| Compound | Symmetry | Case | Method | Remark | Result | lab value |
|---|---|---|---|---|---|---|
| tetragonal Ca6La3SrBaK | I4mm | - | optB86b-vdW | doubtful: it includes the strain energy of another functional's geometry | enthalpy of formation 0.14 eV/atom | - |
| LaZn | Pm-3m | - | rev-vdW-DF2 | - | bulk elastic modulus 49 GPa | - |
| Cs3NaAuI2Cl | Pm | - | DFT-PBEsol | - | elastic-constant Debye temperature TD 81.42 K | - |
| trigonal Ag2AsGaO4 | P-3m1 | keeping the Ag2InGaO4 lattice | DFT (r2SCAN) | - | calculated bandgap 0.60 eV | - |
| rhombohedral AlGa3PAs3 | R3m | - | hybrid DFT (HSE06) | - | enthalpy of formation -0.52 eV/atom | - |
| Mo | - | ε_biax = -1.6% in the (110) plane | vdW-DF-cx | - | DOS within ~0.2 eV of EF 0.635 states/eV per atom; mean Fermi speed 8.035 10⁵ m/s; isotropically averaged Drude plasma energy 8.990 eV; ⟨ρλ⟩ (orientational average) 5.729 10⁻¹⁶ Ω m²; ΔE vs. the undeformed cell 13.19 meV per atom; average in-plane normal stress (+ tensile, − compressive) -8.299 GPa | Mo (Im-3m): product of resistivity and mean free path 7.7 10⁻¹⁶ Ω m² (film, 295 K, by Fuchs' model, Fuchs-Sondheimer fit of resistivity against thickness); unstrained Mo (Im-3m): plasma energy 5.78 eV (from infrared Drude fit, optical) |
| RaCd2Sb2 | P-3m1 | - | DFT (r2SCAN) | - | average volume per atom 34.1 Å3/atom | - |
| tetragonal AlLuLi2O4 | I-42m | - | TASK | - | electron band mass 0.49 mₑ | - |
| orthorhombic SnZnZrCd | Pmmm | - | BLYP | doubtful: it includes the strain energy of another functional's geometry | enthalpy of formation -0.11 eV/atom | - |
| monoclinic Ac4N2Se3 | C2/m | - | DFT-PBEsol | without LO-TO splitting | highest-frequency Γ mode without LO–TO splitting 542 1/cm | - |
| Lu8Si5C | I-4 | - | MS-PBEl | - | DOS within ~0.4 eV of EF 0.333 states/eV per atom | - |
| KAsF6 | R-3 | +1.5% uniaxial strain along [0001] | hybrid DFT (HSE06) | - | calculated smallest direct gap 8.142 eV | - |
| tetragonal BeZnSe2 | I-42d | - | DFT (r2SCAN) | - | average volume per atom 19.8 Å3/atom | - |
| trigonal W2V3Nb | P3m1 | - | DFT (LDA) | - | DOS within ~0.4 eV of EF 1.162 states/eV per atom | - |
| trigonal BiHgRbBr6 | P312 | - | PBEsol+D3(BJ) | - | average ε∞ 3.803; direction-averaged n(0) 1.950; birefringence Δn (ne − no) -0.263 | - |
| monoclinic GaRbBr3 | C2/m | - | DFT-PBEsol | without LO-TO splitting | highest-frequency Γ mode without LO–TO splitting 304 1/cm | - |
| orthorhombic WTiZr | Imma | - | vdW-DF3-opt2 | - | DOS within ~0.2 eV of EF 1.377 states/eV per atom | - |
| B3 MgO | - | - | AFQMC | - | average volume per atom 12.0 Å3/atom | MgO (Fm-3m): volume 9.33 Å³/atom (298 K, diffraction) |
| cubic antiperovskite CuMn3N | - | - | DFT-PBEsol | not the ground state | DOS within ~0.2 eV of EF 1.111 states/eV per atom; spin polarization near the Fermi level -19.37 %; max. atomic spin moment ms 1.430 μ_B | CuMn3N (tetragonal, P4/mmm): ordered moment 2.85 μB (for Mn, Mn I and II sites, approximate) |
| AsNS2F6 | C2/m | - | r²SCAN+D3(BJ) | - | calculated smallest direct gap 2.685 eV | - |
| orthorhombic MgHgBeTe3 | Imm2 | - | PBEsol+SOC | - | calculated bandgap 0.76 eV | - |
| rhombohedral ordered Sn0.25Ge0.625Si0.125 | R3m | - | hybrid DFT (HSE06) | - | enthalpy of formation 0.12 eV/atom | - |
| tetragonal ordered Sr0.5Ca0.5O | I4_1/amd | - | PBEsol+D3(BJ) | - | average volume per atom 14.9 Å3/atom | - |
| Sr5MgS6 | C2/m | -2.4% uniaxial strain along [010] | hybrid DFT (HSE06) | - | average volume per atom 25.5 Å3/atom | - |